Computed values

monoclinic Ti9SnO20 (space group C2/m), W_{Ti} / the study of a defect in HSE06 (with r²SCAN's lattice and size correction) / HSE06 donor ionization energy 0.42 eV / HSE06 depth of the defect's deepest level from the nearer band edge 0.74 eV
tetragonal Zn2SnS4 (space group I-42m) / r²SCAN+rVV10 / modulus of elasticity in shear 26 GPa / Young modulus 64 GPa
hexagonal Pr3NbO4Br6 (space group P63/m) / r²SCAN+rVV10 / volume per atom 22.1 Å^3/atom
orthorhombic Ti3ZnN (space group Cmcm) / r2SCAN (remark: −2.65 eV on another face) / ΔE_F* (r2SCAN) -2.26 eV
TaNiSi (space group Pnma), (210) surface / RPBE (remark: on (210), next to Ni, Si and Ta) / E_ads(dissociated N2, adjacent fragments, RPBE) -0.55 eV
tetragonal SrCd2Ge2 (space group I4/mmm), (103) surface plane / r2SCAN / adsorption energy of intact H2 (r²SCAN) -0.10 eV
monoclinic Mg8Cd16Zn7CrSe32 (space group C2) / r²SCAN+rVV10 / volume per atom 26.2 Å^3/atom
BiNbO4 (space group Pbcn) / G0W0 with spin-orbit coupling / calculated band gap Eg 3.61 eV; vs measured: BiNbO4 (phase not stated): band gap = 2.6 eV
orthorhombic Nd3TaO7 (space group C2221) / HSE06 (remark: 4f levels left out) / calculated band gap Eg 5.13 eV
Mg8Pt4B (space group Fd-3m) / r2SCAN / volume per atom 17.6 Å^3/atom
B2 ScIr (space group Pm-3m) / r²SCAN, from the Fermi surface / mean plasma frequency 3.62 eV
trigonal PtAg2 (space group P-3m1) / r2SCAN / volume per atom 16.3 Å^3/atom
PbCu16Si7Se16S8 (space group Pm) / r²SCANh / calculated band gap Eg 0.58 eV
monoclinic Pd5Au7 (space group C2/m) / r²SCAN+rVV10 / formation energy from the elements -0.08 eV/atom
orthorhombic ZrMnGe (space group Pnma), (210) surface plane, slab: large / learned potential, on a structure that it relaxed and DFT didn't / machine-learning force field (MLFF) adsorption energy ΔE_ads of F at a geometry relaxed only with the MLFF -1.909 eV
Ni3Ti-type HfPt3 / r2SCAN / modulus of elasticity in shear 114 GPa / Young modulus 296 GPa
Sc4C3 (space group I-43d) / r2SCAN / electron DOS mass 0.95 m0 / hole DOS mass 0.49 m0 / minimum energy separation to the next conduction band for states near the CBM 0.00 eV / electron effective mass in the lightest direction 0.38 m0 / electron effective mass in the heaviest direction 0.38 m0 / absolute CBM offset between spin channels 0.00 eV
orthorhombic Cs2ZrSe3 (space group Cmcm) / r²SCAN+rVV10 / density 4.47 g cm⁻³ / energy relative to competing phases -83 meV/atom / atomization energy per atom 4.25 eV/atom
orthorhombic FePO4 (space group Pbca) / r²SCAN+U / volume per atom 15.9 Å^3/atom; vs measured: volume = 15.67 Å³/atom (295 K, diffraction)
trigonal SrAs2O6 (space group P-31m) / GLLB-SC / calculated GLLB-SC band gap 6.45 eV
hexagonal Zr5Sn4 (space group P63/mcm) / r2SCAN / density 7.69 g cm⁻³ / energy relative to competing phases -38 meV/atom / atomization energy per atom 5.26 eV/atom / density of states at the Fermi level 0.48 per eV per atom
orthorhombic BaZnGeSe4 (space group Ama2) / r²SCAN+rVV10 / modulus of elasticity in shear 17 GPa / Young modulus 44 GPa
Ca4Zr4Ge7O25(CO3) (space group P1), no spin / r2SCAN / calculated band gap Eg 4.36 eV
SrPt2As2 (space group P21/c) / r2SCAN / formation energy from the elements -0.85 eV/atom